First-principles data

At the HSE06 level, wurtzite GaN (P63mc, No. 186) shows a computed band-gap energy of 3.0 eV. Measurements on it find a band gap of 3.4 eV (hexagonal).
According to r2SCAN, MnFePd6 (Fm-3m, No. 225) (+3% (001) biaxial strain) (remark: doubtful) has a near-E_F spin polarization of -37.24 %.
At the PBE level, SrCaAl4Si4 (P2/m, No. 10) (-3% (001) biaxial strain, out-of-plane dimension fixed) shows a mean NN distance of 2.576 Å, a shortest Al nearest-neighbour distance of 2.458 Å and a distance from aluminum to the furthest atom in its first coordination sphere of 2.583 Å.
According to PET-OMAD-S (machine-learned potential), willemite-II Si3N4 (I-43d, No. 220) (-2% axial strain in the [111] direction) (remark: without LO-TO splitting) has a maximum zone-center phonon frequency (no LO-TO splitting) of 932 1/cm. Experimentally, unstrained Si3N4 (beta, P63/m) has a highest zone-centre phonon of 1045 cm⁻¹ (ceramic, 300 K, micro-Raman).